Calculated properties

Measurements on Ta3N5 (Cmcm) find a formation enthalpy of -849.8 kJ/mol (powder, high-temperature oxide melt drop solution calorimetry). tritantalum pentanitride (Ta3N5) (space group Cmcm, #63) was studied in BLYP (remark: doubtful: it includes the strain energy of another functional's geometry), where its energy of formation equals -1.09 eV/atom.
Within DFT (r2SCAN), the (11-20) surface of alpha-NiS (space group P63/mmc) (3.4 Å film) (remark: doubtful: it includes the strain energy of another functional's geometry) is found to have a surface energy of 0.17 J/m2.
RuPd2Bi3 (space group R-3c, #167) was studied in AM05, where its density of states within about 0.4 eV of the Fermi level equals 0.632 states/eV per atom.
Within DFT (PBE), ordered Mg0.8Zn0.2O (space group C2/m, #12) is found to have a hole mass (harmonic mean over directions) of 1.239 m_e.
A neutral S-on-Mo antisite defect (S_{Mo}) in 2H-molybdenum(IV) sulfide (space group P6_3/mmc, #194) (+1% biaxial strain in the (0001) plane, 24-atom supercell) was studied in PBE0 (remark: doubtful), where its calculated widest gap near the Fermi level equals 1.150 eV.
Ga2AlAs2Sb (space group Imm2, #44) was studied in PBEsol+D3(BJ), where its mean electron mass equals 0.04 m_e.
Substitutional Br on the S site (Br_{S}) (next to 1 Mo and 2 Nb) in NbWMo2S8 (space group Pmm2, #25) (sublattice concentration 1/16) was studied in MACE-MPA-0 (machine-learned potential) (remark: doubtful: it includes the strain energy of another functional's geometry), where its substitution energy equals 0.32 eV.
Within RPBE, K2Bi2SnS6 (space group P-31m) is found to have a mean electron mass of 0.73 m_e.